Computed values

1. AsEuISr [R3m], [1-100], [0001] shear strain component = +4.5%: HSEsol largest spin moment on one atom 6.730 μB
2. Co2Cs2F9Rb [P6_3/mmc]: r2SCAN largest spin moment on one atom 3.190 μB
3. R-phase bismuth iron oxide, at a pressure of 1.5 GPa: PBE largest spin moment on one atom 3.691 μB [observed: BiFeO3 (R3c) at ambient pressure: ordered moment = 3.8 μB (for Fe, approximate)]
4. perovskite rubidium trifluoromanganate [Pm-3m], under biaxial strain of -1% in the (001) plane: PBEsol largest spin moment on one atom 4.076 μB, energy relative to the unstrained cell 1.321 meV/atom, mean in-plane stress, positive in tension -1.345 GPa
5. MnNiP2S6 [C2]: LDA largest spin moment on one atom 3.867 μB
6. MgMnO2 [R-3m]: LDA+U (remark: not the ground state) largest spin moment on one atom 4.466 μB
7. CaLaV3O7 [P21]: PBE+U largest spin moment on one atom 1.910 μB
8. MoSe4V [P-6m2]: LDA largest spin moment on one atom 0.886 μB
9. chromous fluoride [P2_1/c], +0.75% uniaxial strain parallel to [100]: r2SCAN largest spin moment on one atom 3.770 μB, energy relative to the unstrained cell 0.058 meV/atom, uniaxial stress, positive in tension 0.393 GPa [observed: unstrained CrF2 (distorted rutile, P21/c): ordered moment = 4 μB (for Cr)]
10. Ba4Fe6O16Re [C2]: r2SCAN largest spin moment on one atom 3.940 μB
11. CrF4K [Fd-3m]: PBE+U largest spin moment on one atom 2.960 μB
12. Sn2VMn3O8 [C2/m]: PBE+U largest spin moment on one atom 4.610 μB
13. Mn2SeSO8 [Amm2], spins alternating (100) planes: PBEsol largest spin moment on one atom 4.721 μB, energy relative to the ferromagnetic start -49.24 meV per Mn atom
14. spinel mercury thiochromite: LAK largest spin moment on one atom 3.090 μB [observed: ordered moment = 2.71 μB (for Cr, 4.2 K)]
15. Ag2FeNiO4 [C2/c]: PBE+U largest spin moment on one atom 4.240 μB
16. Sr2RuPbO6 [I4/m]: PBE largest spin moment on one atom 1.335 μB
17. AsCoO2S [Pmm2], at a pressure of 4.5 GPa: LDA largest spin moment on one atom 1.722 μB
18. O4TiV [Pc], +1% uniaxial strain parallel to [001]: LDA+U largest spin moment on one atom 1.011 μB
19. CrHf4N6Nb [P-3m1]: HSEsol largest spin moment on one atom 2.383 μB
20. MnPS3 [C2/m]: LDA largest spin moment on one atom 3.993 μB [observed: ordered moment = 4.43 μB (monoclinic layered, antiferromagnetic, for Mn, neutron powder diffraction)]
21. CuF4FeLi [P4_122]: PBE+U largest spin moment on one atom 3.780 μB
22. GeRhSnTe6V, nanosheet: PBE largest spin moment on one atom 1.837 μB
23. Ca4Ni9O17 [C2]: PBE+U largest spin moment on one atom 2.060 μB
24. Ge3MnSe3Te [P4/mmm]: PBE (remark: not the ground state) largest spin moment on one atom 4.293 μB
25. GeNi4Si4Zr2 [Ibam]: PBE largest spin moment on one atom 0.000 μB
26. SSeV, nanosheet, biaxial strain ε∥ = -0.5%: HSE06 largest spin moment on one atom 1.224 μB
27. BaEuP2Pb [Cmc2_1]: PBE+U largest spin moment on one atom 6.730 μB
28. BiInMn2O6 [R3]: r2SCAN largest spin moment on one atom 4.280 μB
29. sodium trifluoromanganate [Pm-3m]: TPSS largest spin moment on one atom 4.463 μB
30. Cl2NiO8, nanosheet, biaxial strain ε∥ = -0.5%: PBEsol largest spin moment on one atom 1.603 μB, energy relative to the unstrained cell 0.393 meV/atom, mean in-plane stress, positive in tension -0.272 N/m
31. FO2Tl2V [C2/m]: r2SCAN largest spin moment on one atom 1.770 μB
32. Gd2MnIn2Ga6 [P4/mmm]: PBE+U largest spin moment on one atom 6.920 μB